DFT results

Task: estimate the GGA-PBE result for monoclinic silicon(IV) oxide in C2.
Answer: atomic volume 17.5 Å³/atom
Experimentally, SiO2 (P3221) has a volume of 12.54 Å³/atom (diffraction).

Q: What does MACE-MPA-0 (machine-learned potential) give for orthorhombic Bi$_{4}$O$_{4}$TeSe in Cmmm?
A: The atomic volume is 19.8 Å³/atom.

Task: estimate the rev-vdW-DF2 result for trigonal ReSnTe$_{4}$ in P3m1.
Answer: atomic volume 28.3 Å³/atom

Task: estimate the Stillinger-Weber (force field) result for hexagonal HgZnTe$_{2}$ in P6$_{3}$mc.
Answer: atomic volume 30.9 Å³/atom

Task: estimate the r2SCAN meta-GGA result for ScPb2NbO6 in Pmm2.
Answer: atomic volume 13.9 Å³/atom

Task: estimate the DFT-LDA result for D022 titanium trialuminide.
Answer: atomic volume 15.2 Å³/atom

Q: What does GGA-PBEsol give for hexagonal Y$_{3}$Cu$_{2}$ in P6$_{3}$/m ((11-20) biaxial strain, ε = +1%)?
A: The atomic volume is 23.2 Å³/atom.

Task: estimate the GGA-PBE result for copper.
Answer: atomic volume 11.9 Å³/atom
In the lab, it shows a volume of 11.83 Å³/atom (diffraction).

Task: estimate the GGA-PBE result for tetragonal Ba$_{2}$TiNbO$_{6}$ in P4/mmm.
Answer: atomic volume 13.6 Å³/atom

Task: estimate the PET-OMAD-S (machine-learned potential) result for HfNbTi2Si4 in Pmmm (at 2.5 GPa).
Answer: atomic volume 15.0 Å³/atom

Q: What does PBE+rVV10L give for trigonal YAlInN$_{3}$ in P3m1?
A: The atomic volume is 12.0 Å³/atom.

Task: estimate the MACE-MPA-0 (machine-learned potential) result for orthorhombic Hf$_{3}$SnO$_{8}$ in Pmm2.
Answer: atomic volume 11.4 Å³/atom

Q: What does MACE-MPA-0 (machine-learned potential) give for rhombohedral In$_{2}$GaAlO$_{6}$ in R3?
A: The atomic volume is 11.2 Å³/atom.

Task: estimate the GGA-PBE result for orthorhombic VAsP in Pnma.
Answer: atomic volume 14.4 Å³/atom

Task: estimate the r2SCAN meta-GGA result for galena (lead monosulfide).
Answer: atomic volume 26.6 Å³/atom
As measured, it has a volume of 26.06 Å³/atom (250 K, diffraction).

Task: estimate the GGA-PBE result for rhombohedral ScNbC$_{2}$ in R-3m ((0001) biaxial strain, ε = +1%).
Answer: atomic volume 11.9 Å³/atom